Calculated properties

We ran r2SCAN+rVV10 on Cs2PaNpSe6 (Fm-3m, No. 225) and found that its volume is 33.3 Å3/atom.
When CuNi2GeO6 (R3) is calculated with r2SCAN+U, the volume is 9.4 Å3/atom.
When Cs2HfAt6 (Fm-3m) is calculated with r2SCAN+rVV10, the volume is 46.4 Å3/atom.
When La3RuSn2 (Pnma, No. 62) is calculated with DFT (r2SCAN), the volume is 30.2 Å3/atom.
When SiF4 (I-43m, No. 217) is calculated with r2SCAN+rVV10, the volume is 14.4 Å3/atom. Measurements on it find a volume of 15.83 Å³/atom (diffraction).
When Ba3CaPt2O9 (C2/c) is calculated with DFT (r2SCAN), the volume is 15.0 Å3/atom.
When YPd2Au3 (Imm2, No. 44) is calculated with DFT (r2SCAN), the volume is 18.4 Å3/atom.
We ran r2SCAN+rVV10 on C12H9FN2O (Cc) and found that its volume is 9.8 Å3/atom.
We ran DFT (r2SCAN) on Sr3Zn (P4/mmm, No. 123) and found that its volume is 41.9 Å3/atom.
We ran DFT (r2SCAN) on RbZn2(SeO3)2(OH) (P-1, No. 2) and found that its volume is 15.2 Å3/atom.
When RbHg2AlSe4 (I222) is calculated with r2SCAN+rVV10, the volume is 29.6 Å3/atom.
When V2O3F (C2, No. 5) is calculated with r2SCAN+U, the volume is 10.5 Å3/atom.
When Sc6FeS2 (P-62m, No. 189) is calculated with DFT (r2SCAN), the volume is 18.7 Å3/atom.
When SrPdAu (Imma, No. 74) is calculated with DFT (r2SCAN), the volume is 21.4 Å3/atom.
We ran r2SCAN+rVV10 on C28H24N2O2S (C2, No. 5) and found that its volume is 9.4 Å3/atom.
We ran DFT (r2SCAN) on TiVRu (Cmcm, No. 63) and found that its volume is 14.1 Å3/atom.
We ran r2SCAN+rVV10 on Cs2SiB4S9 (C2, No. 5) and found that its volume is 24.5 Å3/atom.
We ran r2SCAN+rVV10 on La9Sb5O5 (P4/n, No. 85) and found that its volume is 26.8 Å3/atom. As measured, it has a volume of 26.66 Å³/atom (diffraction).
When Y2Fe4Co13 (R3m, No. 160) is calculated with DFT (r2SCAN), the volume is 12.9 Å3/atom.
We ran r2SCAN+U+rVV10 on Ag3WCl8 (C222, No. 21) and found that its volume is 25.3 Å3/atom.
We ran DFT (r2SCAN) on CoAl3 (P6_3/mmc, No. 194) and found that its volume is 13.8 Å3/atom.
When Y2MnS4 (Fd-3m, No. 227) is calculated with DFT (r2SCAN), the volume is 24.4 Å3/atom.
We ran DFT (r2SCAN) on ScRh2Sb (Fm-3m, No. 225) and found that its volume is 16.5 Å3/atom.
When Sc4RuGa (P4/mmm, No. 123) is calculated with DFT (r2SCAN), the volume is 20.1 Å3/atom.